{"formula": "monoclinic ordered In0.5Ga0.25Sc0.25N", "sg": "Pm, #6", "xc": "DFT-r2SCAN", "theoretical smallest direct gap [eV]": 1.330}
{"formula": "Se", "sg": "P3121", "case": "+0.5% uniaxial strain along [0001]", "xc": "HSE06@PBE", "theoretical smallest direct gap [eV]": 1.034, "experiment": "unstrained Se (P3221): smallest direct gap 1.95 eV (at an unstated temperature)"}
{"formula": "Sr2ZrTiO6", "sg": "I4/m", "xc": "DFT-HSE06", "theoretical smallest direct gap [eV]": 4.285}
{"formula": "tetragonal LaYIn2O6", "sg": "P4/mmm, #123", "xc": "HSEsol", "theoretical smallest direct gap [eV]": 4.086}
{"formula": "SnSSe", "sg": "P-3m1", "xc": "HSE06@PBE", "theoretical smallest direct gap [eV]": 1.831}
{"formula": "rhombohedral CaCo2SnO6", "sg": "R32, #155", "xc": "DFT-r2SCAN", "theoretical smallest direct gap [eV]": 0.866}
{"formula": "tetragonal Ba2SnTiO6", "sg": "P4/mmm, #123", "case": "+4.5% biaxial strain in the (001) plane", "xc": "DFT-PBE", "theoretical smallest direct gap [eV]": 2.040}
{"formula": "Hf2TiS3Se3", "case": "two-dimensional structure", "xc": "DFT-HSE06", "theoretical smallest direct gap [eV]": 1.607}
{"formula": "tetragonal CdSn5O6", "sg": "P4mm, #99", "case": "on the lattice of MgSn5O6", "xc": "HSE06@PBE", "theoretical smallest direct gap [eV]": 1.594}
{"formula": "cuprite (dicopper oxide)", "xc": "GW (G0W0@PBE)", "theoretical smallest direct gap [eV]": 1.008, "experiment": "band gap 2.17 eV"}
{"formula": "cubic hafnium dioxide", "xc": "vdW-DF-cx+U", "theoretical smallest direct gap [eV]": 3.790, "experiment": "HfO2 (phase not stated): smallest direct gap 5.9 eV"}
{"formula": "AgBiO2", "sg": "C2/m", "xc": "HSE06@PBE", "theoretical smallest direct gap [eV]": 3.013}
{"formula": "c-boron monoarsenide", "case": "+1% biaxial strain in the (001) plane, other dimensions held", "xc": "HSE06@PBE", "theoretical smallest direct gap [eV]": 3.929, "experiment": "unstrained BAs (zinc blende, F-43m): smallest direct gap 4.12 eV (300 K, spectroscopic ellipsometry)"}
{"formula": "monoclinic Y2GeSiO7", "sg": "Cm, #8", "case": "+2% biaxial strain in the (001) plane", "xc": "WC", "theoretical smallest direct gap [eV]": 4.306}
{"formula": "Al6P3As2Sb", "sg": "C2", "case": "+3.6% shear strain between [010] and [001]", "xc": "HSE06@PBE", "theoretical smallest direct gap [eV]": 1.644}
{"formula": "beta-bismuth(I) iodide", "sg": "C2/m, #12", "xc": "HSE06@PBE", "theoretical smallest direct gap [eV]": 1.180, "experiment": "band gap 0.12 eV (at 316 K, by angle-resolved photoemission, on a single crystal)"}